## orthorhombic K₂PdS₂ [Pbam, No. 55]
DFT (LDA) results
mean atomic volume: 22.6 Å^3/atom

## hexagonal Sr₂PdGa₃ [P-6m2, No. 187]
DFT-PBEsol results
mean atomic volume: 24.4 Å^3/atom

## tetragonal ordered Ga₀.₅Al₀.₅Se [I4/mcm, No. 140], ε_biax = +0.5% in the (001) plane
DFT-PBEsol results
mean atomic volume: 22.5 Å^3/atom

## trigonal B₆NP₄As [P3m1, No. 156]
DFT-PBEsol results
mean atomic volume: 11.0 Å^3/atom

## HfZr6In [Amm2], -1.6% uniaxial strain along [001]
DFT-r2SCAN results
mean atomic volume: 22.7 Å^3/atom

## karelianite (V₂O₃)
DFT-r2SCAN results
mean atomic volume: 10.1 Å^3/atom
measured: volume 9.86 Å³/atom (diffraction)

## monoclinic ordered Mg₀.₅Zn₀.₅O [C2/m, No. 12]
DFT-r2SCAN results
mean atomic volume: 9.5 Å^3/atom

## orthorhombic Ge₂N₂O [Cmc2₁, No. 36], uniaxial strain ε = -0.75% along [100]
PET-MAD-S 1.6 (machine-learned potential) results
mean atomic volume: 13.7 Å^3/atom
measured: unstrained Ge2N2O (Cmc21): volume 13.68 Å³/atom (diffraction)

## monoclinic C₁₀H₁₀F₆BrN₂P [C2/m, No. 12]
r²SCAN+rVV10+SOC results
mean atomic volume: 11.3 Å^3/atom

## Ca4PtAg [C2/c], +2.4% biaxial strain in the (001) plane
DFT-PBEsol results
mean atomic volume: 29.8 Å^3/atom

## cubic PtAg [Pm-3m, No. 221]
DFT-r2SCAN results
mean atomic volume: 16.3 Å^3/atom

## tetragonal MnFe₂Ga [P4/mmm, No. 123]
DFT (LDA) results
mean atomic volume: 11.1 Å^3/atom